crystal	space group	case	theory	remark	volume [Å³ per atom]	expt.
rhombohedral TiNi2Si3	R3m	at a pressure of 1.5 GPa	r²SCAN	-	13.5	-
BrI	Cmcm	started as Cmcm	rev-vdW-DF2	doubtful	36.8	-
CSe2	Pa-3	-	PET-OMat-S+D3(BJ) (machine-learned potential)	-	29.7	-
Tl2BiO5	C2/c	-	GGA-PBEsol	-	15.2	-
hexagonal Ti2FeN	P63/mmc	-	PET-OMat-S (machine-learned potential)	-	11.8	-
orthorhombic Mo3C2	Cmcm	-	GGA-PBEsol	-	11.1	-
monoclinic Fe5CoNi	Cm	-1.5% biaxial strain parallel to (100)	r²SCAN	-	11.4	-
orthorhombic Ti6NbAl5	Cmmm	+1.6% biaxial strain parallel to (010)	PET-OMAD-S (machine-learned potential)	-	16.3	-
rhombohedral Y2CoTiO6	R-3	-	GGA-PBEsol	-	11.1	-
monoclinic Ba2Mg6Si2Ge	Cm	-	SevenNet-l3i5 (machine-learned potential)	-	26.6	-
rhombohedral AgCu2Al4	R-3m	at a pressure of 2 GPa	PET-OMAD-S (machine-learned potential)	-	14.4	-
monoclinic HfZrSi4C6	Cm	+2% biaxial strain parallel to (001)	HSE	-	12.2	-
tetragonal KZnBi	P4/nmm	-	PET-OMAD-S+D3(BJ) (machine-learned potential)	-	27.6	-
monoclinic Mo4WAl	C2/m	-	EAM (force field)	-	16.0	-
orthorhombic Be2Cd3Se4Te	Imm2	-	GGA-PBEsol	-	24.4	-
tetragonal Ta7Ni	I4/mmm	-	PET-MAD-S 1.6 (machine-learned potential)	-	17.1	-
hcp Hf	P63/mmc	-	GGA-PBEsol	-	21.5	volume = 22.38 Å³/atom (diffraction)
cubic ZrTiIr6	Fm-3m	ε_[001] = -0.8%, uniaxial	r²SCAN	-	14.9	-
FeBi2O6	Pnnm	-	GGA-PBEsol	-	14.2	-
hexagonal TiAl2	P6422	-	MACE-MPA-0 (machine-learned potential)	-	16.7	TiAl2 (Cmmm): volume = 16.09 Å³/atom (diffraction)
CoNiV2Sb4	P-3m1	-1.5% biaxial strain in the (0001) plane	r²SCAN	-	17.9	-
B4N2PSb	Cm	-3% biaxial strain in the (100) plane	r2SCAN+rVV10	-	11.0	-
triclinic C4H24F12N12Zr2	P-1	-	r²SCAN	doubtful: the cell may not be fully relaxed	10.4	-
Sb2Se2Te	R-3m	at 1 GPa	HSE06+D3	-	27.8	Sb2Se2Te (R3m) at ambient pressure: volume = 28.79 Å³/atom (diffraction)
MoCr3Al2C2	P3m1	-	HSE	-	11.3	-
Zn6NPBi2	Fm-3m	-	r²SCAN	-	18.2	-
trigonal Ga4Al2As3Sb3	P3m1	-1.5% biaxial strain parallel to (0001)	MACE-MPA-0 (machine-learned potential)	-	26.1	-
trigonal SrPd2O6	P-31m	-	TM	-	13.9	-
rhombohedral Fr4CaP2	R-3m	-	HSE	-	53.4	-
MoAu7	P-6m2	-	GGA-PBEsol	-	16.8	-
tetragonal Ba3Sc2Cu2O5S2	I4/mmm	-0.5% biaxial strain parallel to (110)	GGA-PBEsol	-	16.1	-
rhombohedral MoCo	R-3m	-	GGA-PBEsol	not the ground state	12.8	-